Computed values

According to PET-OMat-S (machine-learned potential), Hf1 N3 Nb1 Ti1 [P3m1] has an elastic constant C44 of 173.7 GPa, a Poisson's ratio (Hill average) of 0.293, a longitudinal speed of sound in a polycrystal of 6.842 km/s, a transverse speed of sound in a polycrystal of 3.700 km/s and an elastic Debye temperature of 556.1 K.

According to r2SCAN+rVV10, ordered Sn0.2Ge0.8Se0.2Te0.8 [Cm] ((100) in-plane biaxial strain of -3%) has an energy relative to the unstrained cell of 6.691 meV/atom and a mean in-plane stress, positive in tension of -0.803 GPa.

At the DFT-PBE level, As2 Ga3 P1 [I-4m2] shows a shear modulus (Hill average) of 42.72 GPa, a Young's modulus (Hill average) of 105.9 GPa, an elastic constant C11 of 132.0 GPa, an elastic constant C12 of 23.62 GPa and an elastic constant C13 of 47.53 GPa.

At the vdW-DF-cx level, Ag1 Cu1 Pd1 Sn1 [Pm] shows a density of states within about 0.2 eV of the Fermi level of 0.359 states/eV per atom.

According to WC, Ga1 In1 Te4 Zn1 [C2] ((001) in-plane biaxial strain of +3%) has an electron effective mass of 0.09 electron masses.

At the DFT-PBE level, Al1 Co1 La2 O6 [P4/mmm] shows a volume of 11.1 Å³ per atom.

According to DFT-PBEsol, cubic perovskite CaZrO3 (under 1.5 GPa) has a lattice constant a of 4.083 Å, a density of 4.373 g/cm³, a mean distance to the nearest neighbour of 2.211 Å, a shortest distance from Ca to its first shell of neighbours of 2.887 Å, a longest distance from Ca to its first shell of neighbours of 2.887 Å and a change in volume of -0.878 %. When CaZrO3 (Pm-3m) at ambient pressure is measured, a = 4.02 Å (diffraction). When CaZrO3 (perovskite type, Pnma) at ambient pressure is measured, the density is 4.621 g/cm³ (X-ray cell volume).

At the DFT-r2SCAN level, Mn1 Ni1 [P4/mmm] (-0.75% uniaxial deformation along [001]) (remark: doubtful) shows a density of states within about 0.4 eV of the Fermi level of 0.660 states/eV per atom.

According to rev-vdW-DF2, ordered MoSe0.25Te1.75 [Pm] has a shortest distance from Mo to its first shell of neighbours of 2.555 Å and a longest distance from Mo to its first shell of neighbours of 2.741 Å.

At the r2SCANh level, ordered Sn0.2Ge0.4Si0.4 [R3m] (under 4 GPa) shows a calculated band gap of 0.72 eV.

At the DFT-PBEsol level, beta-NaS [P63/mmc] shows a volume of 21.7 Å³ per atom. Measurements on NaS (R-3m) find a volume of 26.23 Å³/atom (diffraction).

At the PBE+D3(BJ) level, 1T-HfS2 [P-3m1] (+0.75% shear deformation between [1-100] and [0001]) (remark: without LO-TO splitting) shows a highest zone-center phonon of 333 cm⁻¹. As measured, unstrained HfS2 (P-3m1) has a highest zone-centre phonon of 336 cm⁻¹ (single crystal, Raman scattering).

According to PBE0@PBE, S4 Se2 Sn3 [P-3m1] (P-3m1 configuration, 17% heteroatomic pairs) has a calculated band gap of 1.87 eV.

According to vdW-DF-cx, Al2 La1 O6 Y1 [P4/mmm] has a hole mass (harmonic mean over directions) of 1.341 m_e.

According to DFT (LDA), θ-CuGa2 ((001) in-plane biaxial strain of +3%) has a lattice constant a of 2.873 Å, a lattice constant c of 5.551 Å, a density of 7.355 g/cm³, a mean distance to the nearest neighbour of 2.497 Å, a shortest distance from Ga to its first shell of neighbours of 2.471 Å and a longest distance from Ga to its first shell of neighbours of 2.873 Å. In experiments on unstrained CuGa2 (tetragonal, P4/mmm), a = 2.83, c = 5.84 Å (cell with 3 atoms).

At the PET-OMat-S (machine-learned potential) level, C1 Ge1 Sn2 [Pm] shows a formation energy of 0.49 eV per atom.

At the DFT-r2SCAN level, Pb6Zn2S3Se5 [Pm] shows a volume of 27.5 Å³ per atom.

At the vdW-DF-cx level, H1 P1 Sr2 [P3m1] shows a formation energy of -0.91 eV per atom.

At the MACE-MPA-0 (machine-learned potential) level, Fe1 Pd1 [P63/mmc] shows a formation energy of 0.02 eV per atom.

At the DFT (LDA) level, Mo2N [P-31m] (remark: doubtful: it includes the strain energy of another functional's geometry) shows a formation energy of -0.59 eV per atom. Experimentally, Mo2N (phase not stated) has a formation enthalpy of -19.5 kcal/mol (298.15 K, combustion calorimetry).

At the DFT (LDA) level, S1 Se3 V1 W1 [P3m1] (remark: doubtful: it includes the strain energy of another functional's geometry) shows a formation energy of -0.65 eV per atom.

At the HSE06+D3(BJ) level, ordered Mg0.25Zn0.75S0.5Se0.5 [Pm] (+2.4% shear deformation between [001] and [100]) shows a calculated smallest direct gap of 2.712 eV.

At the DFT (LDA) level, a 2D sheet of Bi1 Sb1 Sn1 Te4 (uniaxial strain of +3% in the sheet plane, transverse to the shortest primitive vector) shows an electron effective mass of 0.10 electron masses.

At the DFT-PBEsol level, ordered Co2Hf0.5Zr0.5Si2 [C2/m] shows a volume of 13.1 Å³ per atom.